Calculated properties

According to DFT-PBEsol, Au2BiGaO4 in P-3m1 has a mean atomic volume of 14.4 Å3/atom.

At the DFT (LDA) level, HgZnS2 in P3m1 shows a mean atomic volume of 21.6 Å3/atom.

At the MS2 level, Li2AuGa in F-43m (at 5 GPa) shows a mean atomic volume of 13.5 Å3/atom. When Li2AuGa (F-43m) at ambient pressure is measured, the volume is 14.81 Å³/atom (diffraction).

According to DFT (r2SCAN), L10 FePt (+1% (001) biaxial strain) has a mean atomic volume of 14.0 Å3/atom. Measurements on unstrained FePt (P4/mmm) find a volume of 13.80 Å³/atom (diffraction).